MgTl2SiTe4 (I-42m) (uniaxially strained by +1.5% along [100]) was studied in PET-OMat-S (machine-learned potential), where its atomic volume equals 33.2 Å3/atom. Within r2SCAN meta-GGA, Au2Te2S (C2/m) is found to have an atomic volume of 28.5 Å3/atom. Within PET-OMAD-S+D3(BJ) (machine-learned potential), MgHgZn2S4 (P-4m2) is found to have an atomic volume of 20.8 Å3/atom. ZnIn2Cl4 (C2/m) was studied in rVV10, where its atomic volume equals 26.0 Å3/atom. Within DFT (PBEsol), Sc4InAl3N8 (R3m) is found to have an atomic volume of 10.3 Å3/atom. Within DFT (PBEsol), CrFeCoSn (F-43m) is found to have an atomic volume of 12.7 Å3/atom. Within SevenNet-0+D3(BJ) (machine-learned potential), Rb2LiRhBr6 (P-3m1) (+1% uniaxial strain along [11-20]) is found to have an atomic volume of 28.7 Å3/atom. Hf2NbSe2Te4 (P3m1) was studied in DFT-LDA, where its atomic volume equals 25.4 Å3/atom. LaNiZnGa2 (I-4m2) was studied in OFR2, where its atomic volume equals 18.0 Å3/atom. Within LDA+U, CeNI (P4/nmm) is found to have an atomic volume of 23.0 Å3/atom. Within r2SCAN meta-GGA, La2NiPtBi2 (P-4m2) is found to have an atomic volume of 26.6 Å3/atom. Within DFT (PBEsol), SrCaNCl (R-3m) is found to have an atomic volume of 20.3 Å3/atom. TiRhBi (F-43m) was studied in r2SCAN meta-GGA, where its atomic volume equals 20.2 Å3/atom. Cu4SnPbS6 (Cm) was studied in r2SCAN meta-GGA, where its atomic volume equals 20.6 Å3/atom. CuGePAs (R3m) was studied in DFT-LDA, where its atomic volume equals 19.2 Å3/atom. Mg2Ga (P6_3/mmc) was studied in PBEsol+D3, where its atomic volume equals 19.5 Å3/atom. Experimentally, Mg2Ga (P-62c) has a volume of 20.15 Å³/atom (diffraction).